DFT results

* LiAgO (lithium silver oxide) (I4/mmm): DFT-HSE06 theoretical direct gap Eg^dir 3.07 eV, theoretical E_gap with SO coupling 2.41 eV
* MgGa2Te4 (magnesium gallium telluride) (I-4): DFT-HSE06 theoretical direct gap Eg^dir 2.37 eV, theoretical E_gap with SO coupling 1.96 eV
* GdNbO4 (I41/a): DFT-HSE06 theoretical direct gap Eg^dir 5.67 eV; vs measured: GdNbO4 (monoclinic fergusonite, C2/c): band gap 4.93 eV (powder, UV-vis diffuse reflectance)
* CaAl2As2O7 (R32): DFT-HSE06 theoretical direct gap Eg^dir 5.66 eV
* perovskite SrBiO3: DFT-HSE06 theoretical direct gap Eg^dir 2.26 eV, theoretical E_gap with SO coupling 1.23 eV, calculated density 7.45 g cm⁻³, signed distance to the hull of all other phases (positive above) 11 meV per atom
* indium orthovanadate (Cmcm): DFT-HSE06 theoretical direct gap Eg^dir 4.71 eV
* BaCaGa4O8 (barium calcium gallium oxide) (Imm2): DFT-HSE06 theoretical direct gap Eg^dir 4.89 eV
* LiAgTiF6 (P-31c): DFT-HSE06 theoretical direct gap Eg^dir 4.06 eV, theoretical E_gap with SO coupling 3.95 eV
* V2SiO5 (I41/amd): DFT-HSE06 theoretical direct gap Eg^dir 3.09 eV, calculated density 3.91 g cm⁻³, signed distance to the hull of all other phases (positive above) -15 meV per atom
* AgCuCdSiSe4 (I-4): DFT-HSE06 theoretical direct gap Eg^dir 1.41 eV
* Ag(C4H6N2S)(NO3) (P21): DFT-HSE06 theoretical direct gap Eg^dir 3.87 eV, theoretical E_gap with SO coupling 3.81 eV
* InSbSe (Pnma): HSEsol theoretical direct gap Eg^dir 1.36 eV, calculated density 6.07 g cm⁻³, signed distance to the hull of all other phases (positive above) -10 meV per atom
* TlNdTe4 (thallium neodymium telluride) (P4/nbm): DFT-HSE06 (remark: 4f levels left out) theoretical direct gap Eg^dir 1.61 eV, theoretical E_gap with SO coupling 0.51 eV
* Cs2CoO3 (cesium cobalt oxide) (Cmce): r2SCAN+U theoretical direct gap Eg^dir 1.81 eV
* sodium bromide (P63/mmc): DFT-HSE06 theoretical direct gap Eg^dir 5.19 eV; vs measured: NaBr (rock-salt, Fm-3m): band gap 7.5 eV (approximate)
* CaY2Ge4O12 (Cmme): DFT-HSE06 theoretical direct gap Eg^dir 5.23 eV
* BaLaGa3O7 (barium lanthanum gallium oxide) (Cmm2): DFT-HSE06 theoretical direct gap Eg^dir 5.09 eV, theoretical E_gap with SO coupling 5.07 eV
* ordered LaI0.5Cl2.5 (Cm): DFT-HSE06 theoretical direct gap Eg^dir 4.77 eV, theoretical E_gap with SO coupling 4.56 eV
* Zn4Sn3MoP16O48 (P1): PBE0 theoretical direct gap Eg^dir 4.57 eV, calculated density 3.05 g cm⁻³, signed distance to the hull of all other phases (positive above) 57 meV per atom
* K2Cd(N3)4 (C2/m): DFT-HSE06 theoretical direct gap Eg^dir 4.18 eV
* chalcopyrite CuInS2 (I-42d): DFT-HSE06 theoretical direct gap Eg^dir 1.19 eV, theoretical E_gap with SO coupling 1.18 eV; vs measured: band gap 1.54 eV (direct), band gap 1.53 eV (chalcopyrite)
* arsenopyrite-type FeAsSe: DFT-HSE06 theoretical direct gap Eg^dir 1.30 eV, theoretical E_gap with SO coupling 1.14 eV; vs measured: band gap 0.6 eV (arsenopyrite type, ceramic, thermal gap, from data at 600-900 K, resistivity versus temperature), band gap 0.6 eV (Arrhenius slope of resistivity)
* ZnBeGe2N4 (I-4): DFT-HSE06 theoretical direct gap Eg^dir 3.86 eV, calculated density 5.60 g cm⁻³, signed distance to the hull of all other phases (positive above) 46 meV per atom
* ZnNi2SbO6 (R3): DFT-r2SCAN theoretical direct gap Eg^dir 0.58 eV